Simulation summary

crystal; space group; system; theory; mean atomic volume [Å3/atom]; experiment
BaNb0.25Ti0.75O3; Pm-3m, #221; random alloy; r²SCAN; 13.0; -
cochromite (cobalt(II) chromite); -; -; r2SCAN+U; 10.4; volume 10.34 Å³/atom (diffraction)